DFT results

Q: What does rev-vdW-DF2 give for ZrReSeTe3 (space group P3m1) (remark: doubtful: it includes the strain energy of another functional's geometry)?
A: The formation energy from the elements is -0.35 eV atom⁻¹.

Task: estimate the optB86b-vdW result for Mg3Pb4S7 (space group R-3m) (remark: doubtful: it includes the strain energy of another functional's geometry).
Answer: formation energy from the elements -1.04 eV atom⁻¹

Task: estimate the PET-OMAD-S (machine-learned potential) result for Sr3As2P (space group P-62m).
Answer: formation energy from the elements -1.08 eV atom⁻¹

As measured, CuAsS (Pnma) has a formation enthalpy of -64.11 kJ/mol (298 K, EMF with Cu+ solid electrolyte).
Q: What does PBEsol give for CuAsS (space group Pmn2_1)?
A: The formation energy from the elements is -0.12 eV atom⁻¹.